When MgSe [R3m, rhombohedral] is calculated with r2SCAN, the density is 3.261 g/cm3, the mean nearest-neighbor separation is 2.574 angstrom, the a-axis lattice constant is 4.218 angstrom, the lattice parameter c is 51.19 angstrom and the mean Mg-site bond distance (CN = 4) is 2.575 angstrom. Experimentally, MgSe (phase not stated) has a density of 4.21 g/cm³.

When PtAu₄ [I4/m, tetragonal] is calculated with EAM (force field), the lowest Γ-point phonon frequency excluding acoustic modes (imaginary reported as negative) is 78.56 cm⁻¹.

When IrCuAl₂ [P6̄m2, hexagonal] is calculated with r2SCAN+rVV10, the basal-plane ρλ is 9.133 10⁻¹⁶ Ω m² and the out-of-plane (c-axis) ρλ product is 6.779 10⁻¹⁶ Ω m².

We ran HSE06 on AgCu₂Al₂ [Cm, monoclinic] and found that its average volume per atom is 14 Å³/atom.

When HfRhCuSi₂ [F222, orthorhombic] is calculated with PBEsol, the theoretical band-gap energy is 0.0 eV.

We ran TASK on SnGeSeTe [R3m] (at 1.5 GPa) and found that its theoretical band-gap energy is 0.7 eV.

When B₃PAsSb [P3m1, trigonal] (ε_[0001] = -0.8%, uniaxial) is calculated with PBEsol, the average volume per atom is 14 Å³/atom.

When Cs₂NaLuI₆ [Fm3̄m, cubic] is calculated with PET-MAD-S 1.6+D3(BJ) (machine-learned potential), the average volume per atom is 43 Å³/atom.

We ran PBEsol on SnGe₇ [I4̄2m, tetragonal] and found that its lowest Γ-point phonon frequency excluding acoustic modes (imaginary reported as negative) is 63.08 cm⁻¹, its average lattice thermal conductivity at room temperature is 23.71 W/(m·K), its κL perpendicular to c at room temperature is 23.86 W/(m·K), its lattice thermal conductivity in the c direction at room temperature is 23.41 W/(m·K) and its isotopically pure lattice thermal conductivity κ_pure at room temperature, averaged over x, y and z is 25.48 W/(m·K). When Ge0.875Sn0.125 (alloy, Fd-3m) is measured, the thermal conductivity is 5.2 W/(m K) (film, 700 nm, 295 K, Raman thermometry).

We ran PBEsol on CdSrICl₃ [R3m, rhombohedral] and found that its directionally averaged hole effective mass (harmonic mean) is 0.827 mₑ, its G_VRH is 4.40 GPa, its modulus of elasticity (Hill average) is 11.53 GPa, its c11 is 33.32 GPa and its c12 is 18.84 GPa.

When Zn₂GeSiSbAs₃ [P1, triclinic] is calculated with HSE06, the average volume per atom is 24 Å³/atom.

When Hg₄SSeTe₂ [Amm2, orthorhombic] is calculated with OFR2, the average volume per atom is 31 Å³/atom.

We ran HSE06 on Cu₄S₃O [I4̄2m, tetragonal] (at a pressure of 7.5 GPa) (remark: without LO-TO splitting) and found that its ω_max(Γ) is 459 cm⁻¹.

When IrTeCl [P3m1, trigonal] is calculated with rev-vdW-DF2, the formation enthalpy is -0.3 eV per atom.

When Nb₇Mo [I4/mmm, tetragonal] is calculated with HSEsol, the theoretical band-gap energy is 0.0 eV.

When Ni₃Co₂Cu [P3̄m1, trigonal] is calculated with PBEsol (remark: without LO-TO splitting), the ω_max(Γ) is 277 cm⁻¹.

When Na₄BaSb₂ [R3̄m, rhombohedral] is calculated with GW (G₀W₀@PBEsol), the theoretical smallest valence-to-conduction band gap at the same k-point is 1.440 eV.

We ran HSE06 on NaAgYInI₆ [R3, rhombohedral] and found that its theoretical band-gap energy is 3.3 eV.

We ran PBEsol on Ta₂CoRu₅ [I4/mmm, tetragonal] (at a pressure of 6 GPa) and found that its average volume per atom is 14 Å³/atom.

When BaSrCa₂P₂O [I4mm, tetragonal] is calculated with r2SCAN, the lowest Γ-point phonon frequency excluding acoustic modes (imaginary reported as negative) is 81.86 cm⁻¹.

We ran LDA on SrPbO₃ [R3̄, rhombohedral] (remark: doubtful) and found that its directionally averaged hole effective mass (harmonic mean) is 2.105 mₑ.

When YAu₂Al [Fm3̄m, cubic] is calculated with r2SCAN+rVV10, the average volume per atom is 19 Å³/atom.

When Sc₂NiPd [P4/mmm, tetragonal] is calculated with optB88-vdW, the theoretical band-gap energy is 0.0 eV.

We ran LDA on YAuP₂ [I4̄m2, tetragonal] and found that its average volume per atom is 19 Å³/atom.